Computed values

With DFT-PBEsol, we obtain for Al2GaInN4 (space group P-42m) (ε_[001] = -1.6%, uniaxial) an average volume per atom of 12 Å^3/atom.
Calculations on potassium tetrabromopalladate(II) (K2PdBr4) (space group P4/mmm) with DFT-PBEsol yield an average volume per atom of 33 Å^3/atom. In the lab, it shows a volume of 33.79 Å³/atom (diffraction).
Calculations on chalcopyrite copper gallium diselenide (space group I-42d) (pressure: 2 GPa) with DFT-PBE yield an average volume per atom of 22 Å^3/atom. Experiment gives CuGaSe2 (I-42d) at ambient pressure a volume of 21.76 Å³/atom (293 K, diffraction).
Calculations on ordered Hg0.375Zn0.625S (space group P3m1) (biaxially strained by +3% in the (0001) plane) with AM05 yield an average volume per atom of 23 Å^3/atom.
Calculations on BaH2GeO4 (space group I-42d) with DFT-r2SCAN yield an average volume per atom of 13 Å^3/atom.
With DFT-PBE, we obtain for InAl3C3 (space group P-6m2) (-0.75% uniaxial strain along [1-100]) an average volume per atom of 14 Å^3/atom.
Calculations on InBi3SeTe5 (space group Cm) with GFN1-xTB (tight binding) yield an average volume per atom of 30 Å^3/atom.
With DFT-r2SCAN, we obtain for Nb4HfC2N3 (space group R3m) (pressure: 16 GPa) an average volume per atom of 11 Å^3/atom.
Calculations on Pd2Pt2GeSi3 (space group Pm) with DFT-PBEsol yield an average volume per atom of 15 Å^3/atom.
Calculations on ordered Hf0.4Zr0.6N (space group C2/m) with DFT-PBEsol yield an average volume per atom of 12 Å^3/atom.
With PET-OMat-S (machine-learned potential), we obtain for ordered Ta5Ge1.5Si1.5 (space group Fmm2) (ε_[100] = +2%, uniaxial) an average volume per atom of 17 Å^3/atom.
With PET-OMat-S (machine-learned potential), we obtain for CuAu-ordered In0.5Ga0.5P (space group P-4m2) an average volume per atom of 24 Å^3/atom.
Calculations on Ga2AlIn3As6 (space group P31m) with DFT-PBEsol yield an average volume per atom of 25 Å^3/atom.
With DFT-PBE, we obtain for CrW2Ta2Zr (space group C2/m) an average volume per atom of 17 Å^3/atom.
Calculations on Ba2NbTiO6 (space group P4/mmm) with DFT-PBE yield an average volume per atom of 14 Å^3/atom.
With PBE+D3(BJ), we obtain for half-Heusler SnAuMg (pressure: 4.5 GPa) an average volume per atom of 21 Å^3/atom. When SnAuMg (F-43m) at ambient pressure is measured, the volume is 21.95 Å³/atom (diffraction).